Simulation summary

Compound; Space group; System; experiment; Method; Remark; Result
Sn2Pb3Si3; Amm2; -; -; rVV10; -; formation energy from the elements 0.35 eV per atom
ordered Ga0.4Al0.6N; R3m; under biaxial strain of -3.6% in the (0001) plane; Ga0.4Al0.6N (alloy, P63mc): band gap 5.0 eV (film, 10 K, band-edge photoluminescence peak); evGW0@r²SCAN; -; calculated energy band gap 4.15 eV
PdCu4Sb; F-43m; -; -; BEEF-vdW; -; DOS within ~0.2 eV of EF 0.419 states/eV per atom
Pb7ZnTe8; Pmmm; -; -; PET-OMAD-S (machine-learned potential); doubtful: the cell is unstable against strain in DFT; bulk modulus K 42 GPa
HfPtPd2; P4/mmm; -; -; mBEEF; -; formation energy from the elements -1.06 eV per atom
Nb4CN; C2/m; -; -; DFT (r2SCAN); -; V/N 13.9 Å³/atom
Ag3PS4 (silver thiophosphate); Pmn21; under biaxial strain of +0.5% in the (100) plane; unstrained Ag3PS4 (Pmn21): band gap 2.43 eV (powder, diffuse reflectance); hybrid DFT (HSE06); -; calculated energy band gap 2.25 eV
ordered CaSe0.25Te0.75; Cmmm; uniaxial strain ∥ [010]: +1.5%; -; DFT-PBEsol; -; total (electronic + ionic) dielectric constant 13.2
ordered Ta0.5Nb0.5Au; P4/mmm; lattice parameters set to TaNbPd2 values; -; DFT (LDA); -; DOS within ~0.2 eV of EF 0.744 states/eV per atom
SrZn2InGa; I4mm; -; -; PET-MAD-S 1.6 (machine-learned potential); -; lowest q = 0 optical phonon frequency ν_opt (minus sign if imaginary) 39.21 1/cm
Ge5C3; Cm; -1% biaxial strain in the (001) plane; -; DFT-PBEsol; -; DOS within ~0.2 eV of EF 0.136 states/eV per atom
rock-salt TiC; Fm-3m; -; volume 10.13 Å³/atom (diffraction); MEAM (force field); -; V/N 10.8 Å³/atom
Pb2AlNbO6; Fm-3m; -; -; DFT (LDA); -; me* 0.55 m₀
TiV2Cu; F-43m; -; -; DFT (r2SCAN); -; "DOS within ~0.2 eV of EF 1.085 states/eV per atom; average Fermi velocity 2.352 10⁵ m/s; Drude plasma energy ħω_p averaged over directions 3.973 eV; direction-averaged ρλ 8.909 10⁻¹⁶ Ω m²"
ordered In0.25Ga0.75P0.75Sb0.25; R3m; under biaxial strain of +1% in the (0001) plane; -; GAM; -; "E_strain 1.842 meV atom⁻¹; average in-plane stress (tensile positive) 1.308 GPa"
MnFe3Au2C2; Pm; -; -; DFT-PBEsol; -; "DOS within ~0.4 eV of EF 0.698 states/eV per atom; spin polarisation in the vicinity of the Fermi level -50.12 %; arithmetic mean of the Voigt and Reuss shear moduli 84.38 GPa; Hill-averaged Young's modulus 223.1 GPa; highest zone-center phonon frequency of the computed cell 709.2 1/cm; maximum site-projected spin moment 2.158 μ_B"
BaInGeH; P3m1; -; -; vdW-DF3-opt2; -; formation energy from the elements -0.50 eV per atom
NaAgPtF6; P312; -; -; DFT (LDA); doubtful; me* 2.66 m₀
La2NiAs2; I4/mmm; -; -; HSE12; -; lowest q = 0 optical phonon frequency ν_opt (minus sign if imaginary) 51.51 1/cm
Ta2NbC3; Immm; -; -; MACE-MPA-0 (machine-learned potential); -; lowest q = 0 optical phonon frequency ν_opt (minus sign if imaginary) 102.4 1/cm
Al2SeSCl2; P-1; -; -; DFT (LDA); -; V/N 23.2 Å³/atom
Sn2Si2CGe3; Amm2; at 2 GPa; -; DFT (r2SCAN); -; "lattice parameter a 3.818 Å; cell length b 7.875 Å; lattice constant c 11.18 Å; density ρ 5.174 g/cc; nearest-neighbor distance averaged over all atoms 2.264 Å; d_min(Ge–first shell) 2.325 Å"
Nb4AuSiC2; P-6m2; -; -; PET-MAD-S 1.6 (machine-learned potential); -; formation energy from the elements -0.55 eV per atom
MgScPt; Cmcm; -; -; PET-OMat-S (machine-learned potential); without LO-TO splitting; highest optical phonon frequency at Γ 378 1/cm